Computed values

MgGa2GeN4 [I-42m] by r²SCAN → density 5.27 g/cm³, energy above competing phases 24 meV/atom, cohesive energy 4.47 eV/atom
AgAlTe2 [I-42d] by r²SCAN → electron-phonon coupling λ with 0.05 holes per atom in r2SCAN 0.251, logarithmic mean energy of the phonons that couple with 0.05 holes per atom in r2SCAN 8.3 meV, superconducting temperature by anisotropic theory with 0.05 holes per atom in r2SCAN 0.0 K, superconducting temperature with 0.05 holes per atom in r2SCAN 0.0 K
monoclinic Ag2S3Si [No. 14] by r²SCAN → depth of absorption at 30.4 nm by TDDFT 28.8 nm, depth of absorption at 58.4 nm by TDDFT 14.7 nm, reflectance at 30.4 nm by TDDFT 0.33 %, reflectance at 58.4 nm by TDDFT 6.6 %
ilmenite-type CuO3V [No. 148] by Boltzmann equation in r2SCAN+U → share of the lattice thermal conductivity that is tunnelling between modes at 300 K by the Boltzmann equation in r2SCAN+U 15.00 %, ratio of the best direction's lattice thermal conductivity to the worst's at 300 K by the Boltzmann equation in r2SCAN+U 1.90, lattice thermal conductivity in its worst direction at 300 K by the Boltzmann equation in r2SCAN+U 2.20 W/(m K), mean width of the phonons, as a share of their frequency, at 300 K by the Boltzmann equation in r2SCAN+U 4.70 %, mean lattice thermal conductivity at 300 K by the Boltzmann equation in r2SCAN+U 3.52 W/(m K)
trigonal Al2Si2Y [No. 164] by r²SCAN → density 3.31 g/cm³, energy above competing phases -13 meV/atom, cohesive energy 4.55 eV/atom, states at Fermi level 0.31 per eV per atom
B2 CoGa [No. 221] by Meep, on r2SCAN → wire-grid extinction ratio at 248 nm 44.5 dB, wire-grid transmittance at 248 nm 37 %
Fe4Ti2O9 [Cc] by r2SCAN+U → volume 10.4 Å³/atom
orthorhombic CuHfMnS4 [No. 74] by r²SCAN → density 5.29 g/cm³, energy above competing phases 2 meV/atom, cohesive energy 4.79 eV/atom, states at Fermi level 0.08 per eV per atom
monoclinic Cu2GeHgS3Se [No. 8] by HSE06 → volume 21.0 Å³/atom
orthorhombic O6VY3 [No. 36] by r2SCAN+U → volume 13.4 Å³/atom
monoclinic O4TaZr [No. 14], (1 1 -1) surface plane by r2SCAN+rVV10 → work function 3.62 eV
W3MoS8 [P-6m2] by HSE06 → computed least direct gap 1.89 eV; vs measured: Mo0.25W0.75S2 (alloy, P63/mmc): optical gap = 1.9 eV (1 layer, reflectance contrast at room temperature)
hexagonal Mg2RuSn [No. 194] by r²SCAN → formation energy -0.18 eV/atom
α-O7Sr2V2 [No. 2] by r²SCAN → volume 14.5 Å³/atom; vs measured: O7Sr2V2 (P41): volume = 14.50 Å³/atom (diffraction)
chalcopyrite As2CdSi [No. 122] by Boltzmann equation in r2SCAN → share of the lattice thermal conductivity that is tunnelling between modes at 300 K by the Boltzmann equation in r2SCAN 1.52 %, ratio of the best direction's lattice thermal conductivity to the worst's at 300 K by the Boltzmann equation in r2SCAN 1.12, lattice thermal conductivity in its worst direction at 300 K by the Boltzmann equation in r2SCAN 7.13 W/(m K), mean width of the phonons, as a share of their frequency, at 300 K by the Boltzmann equation in r2SCAN 0.99 %, mean lattice thermal conductivity in r2SCAN at 300 K 7.69 W/(m K)
hexagonal B6LiNb2 [No. 191], (10-10) surface plane by r2SCAN+rVV10 → surface energy 3.06 J/m2